K2Mg(CO3)2 in P63mc | r²SCAN+rVV10 | volume 12.2 Å³/atom
bismuth nitride in P4/nmm | r²SCAN+rVV10 | volume 19.4 Å³/atom
SrMnO₂ in Cmcm | r²SCAN | volume 13.9 Å³/atom
RbAuBr4 in P21/c | r²SCAN+rVV10 | volume 32.6 Å³/atom; vs expt.: volume 33.87 Å³/atom (diffraction)
boron nitride in P6₃/mmc | r²SCAN | volume 9.3 Å³/atom; vs expt.: volume 9.04 Å³/atom (diffraction)
Cs₂MnVI₆ in Fm3̄m | r²SCAN+U | volume 39.6 Å³/atom
Ag₃F₈ in P1̄ | r²SCAN | volume 15.3 Å³/atom; vs expt.: Ag3F8 (P21/c): volume 13.71 Å³/atom (diffraction)
AgGaP₂S₆ in P3̄1c | r²SCAN+rVV10 | volume 20.5 Å³/atom
Rb₃₄Sr₇S₂₄ in P1 | r²SCAN | volume 37.2 Å³/atom
SrRh3Ge2 in Imma | r²SCAN | volume 17.5 Å³/atom
lutetium tellurate in P2₁2₁2 | PBE | volume 13.6 Å³/atom
VTcF₆ in P312 | r²SCAN+U | volume 14.7 Å³/atom
SrCu₃O₄ in P4/mmm | r²SCAN+rVV10 | volume 13.0 Å³/atom
AgTaCl₆ in R3 | r²SCAN+rVV10 | volume 25.2 Å³/atom
elpasolite K2LiScF6 in Fm-3m | r²SCAN | volume 13.4 Å³/atom
TlMn3Te4 in P63/mmc | r²SCAN | volume 26.9 Å³/atom
K3InP2 in Ibam | HSEsol | volume 30.7 Å³/atom
Sc₂Nb₂C₃S in P6₃/mmc | r²SCAN | volume 12.9 Å³/atom
manganese(II) nitride in R3̄c | r²SCAN | volume 10.7 Å³/atom
iridium ditelluride in Pa3̄ | PBE | volume 23.3 Å³/atom; vs expt.: IrTe2 (C2): volume 23.77 Å³/atom (100 K, diffraction)
K₂CoMnF₆ in Fm3̄m | r²SCAN+U | volume 14.0 Å³/atom
silver telluride in P2₁/m | PBE | volume 52.5 Å³/atom; vs expt.: Ag2Te (P21/c): volume 22.56 Å³/atom (297 K, diffraction)
LaZnIn in P6₃/mmc | r²SCAN | volume 26.0 Å³/atom
CsRbTe in Pnma | r²SCAN+rVV10 | volume 47.6 Å³/atom